DFT results

[GGA-PBEsol] delta′-NbN (space group P63/mmc): lattice constant a = 2.959 Å, lattice constant c = 5.506 Å, density = 8.505 g/cm³, mean distance to the nearest neighbour = 2.194 Å; vs experiment: a = 2.968, c = 5.535 Å (δ', anti-NiAs type, nominal formula, NbNx); NbN (fcc, Fm-3m): density = 8.4 g/cm³ (298 K)
[GGA-PBEsol] AlGaP2 (space group P-4m2): mean lattice thermal conductivity at 300 K = 44.80 W/(m K), lattice thermal conductivity across the c axis at 300 K = 48.26 W/(m K), mean lattice thermal conductivity at 300 K with a single isotope of each element = 45.87 W/(m K)
[GGA-PBEsol] MoVTaC2 (space group R3m, #160): density of states within about 0.2 eV of the Fermi level = 0.622 states/eV per atom, shear modulus (Hill average) = 146.3 GPa, Young's modulus (Hill average) = 374.9 GPa, elastic constant C11 = 486.7 GPa, elastic constant C12 = 132.7 GPa, elastic constant C13 = 218.2 GPa
[GGA-PBEsol] MgGeS3 (space group R-3, #148): hole mass (harmonic mean over directions) = 0.657 m_e, shear modulus (Hill average) = 33.69 GPa, Young's modulus (Hill average) = 88.25 GPa, elastic constant C11 = 136.1 GPa, elastic constant C12 = 64.18 GPa
[PET-OMAD-S (machine-learned potential)] chalcopyrite GaLiTe2: shear modulus (Hill average) = 11.51 GPa, Young's modulus (Hill average) = 30.35 GPa, elastic constant C11 = 36.96 GPa, elastic constant C12 = 19.08 GPa, elastic constant C13 = 25.20 GPa, elastic constant C33 = 40.11 GPa
[GGA-PBEsol] ZrHfCO (space group P4/mmm, #123): density = 10.28 g/cm³, mean distance to the nearest neighbour = 2.279 Å, lattice constant a = 3.248 Å, lattice constant c = 4.558 Å, mean distance from the O site to its 6 nearest neighbours = 2.291 Å
[GGA-PBEsol] ordered BeSe0.5S0.5 (space group P-4m2, #115), 2/2 SL: volume = 16 Å³/atom
[HSE06 hybrid DFT] zinc-blende CdTe (space group F-43m), +1.6% uniaxial strain along [110]: theoretical band gap = 1.5 eV; vs experiment: unstrained CdTe (F-43m): band gap = 1.45 eV (298 K)
[SCAN] Ba2LaIrO6 (space group R-3): volume = 16 Å³/atom
[WC] ordered AlAs0.5Sb0.5 (space group P-4m2, #115): mean electron effective mass = 0.12 m_e
[HSE06 hybrid DFT] TiSiC2 (space group P-4m2, #115), biaxially strained by -3% in the (110) plane (remark: doubtful: the step to a band edge, which was taken from another method's bands, may not hold here): theoretical band gap = 0.9 eV
[HSE06@PBE] ordered Ga0.5Al0.5Sb (space group P-4m2, #115): theoretical smallest direct gap = 1.141 eV
[GGA-PBEsol] alpha-CsCl (space group Pm-3m, #221), under 6 GPa (remark: without LO-TO splitting): highest zone-center phonon frequency = 155 cm-1; vs experiment: CsCl (Pm-3m): highest zone-centre phonon = 101 cm⁻¹ (film, far-infrared transmission)
[GGA-PBEsol] RuWGe2 (space group Fm-3m, #225): elastic Debye temperature = 269.5 K
[GGA-PBEsol] alpha-Sn, biaxially strained by +1.5% in the (001) plane: volume = 35 Å³/atom; vs experiment: unstrained Sn (Fd-3m): volume = 34.19 Å³/atom (diffraction)
[WC] AlInScN3 (space group P3m1, #156): mean electron effective mass = 0.53 m_e
[GW (G0W0@PBEsol)] rock-salt ZnO: theoretical smallest direct gap = 3.479 eV; vs experiment: ZnO (hexagonal, P63mc): band gap = 3.35 eV
[GGA-PBEsol] Al3NP2 (space group Imm2) (remark: without LO-TO splitting): highest zone-center phonon frequency = 655 cm-1
[rSCAN] rock-salt BaSe (space group Fm-3m): volume = 37 Å³/atom; vs experiment: volume = 35.94 Å³/atom (diffraction)
[GGA-PBEsol] BaSi (space group Cmcm): formation energy = -0.5 eV/atom; vs experiment: formation enthalpy = -100 kJ/mol, or -0.519 eV per atom (give or take 0.03, by Knudsen effusion)
[MACE-MPA-0 (machine-learned potential)] NbVCB (space group R3m, #160) (remark: without LO-TO splitting): highest zone-center phonon frequency = 637 cm-1
[GGA-PBEsol] InBN2 (space group P-4m2, #115): lowest optical phonon at the zone centre (negative if imaginary) = 243.7 cm⁻¹
[GGA-PBEsol] Mo3Al5 (space group P4/mmm) (remark: without LO-TO splitting): highest zone-center phonon frequency = 369 cm-1
[GGA-PBEsol] rock-salt LiCl: Poisson's ratio (Hill average) = 0.225, longitudinal speed of sound in a polycrystal = 5.550 km/s, transverse speed of sound in a polycrystal = 3.308 km/s, elastic Debye temperature = 430.6 K; vs experiment: Poisson's ratio = 0.245 (298 K), longitudinal speed of sound = 5.17 km/s (rock salt, 300 K, Hill average of measured single-crystal constants, ultrasonic pulse), transverse speed of sound = 3.06 km/s (at 298 K), Debye temperature = 422 K (calorimetric, low-temperature limit)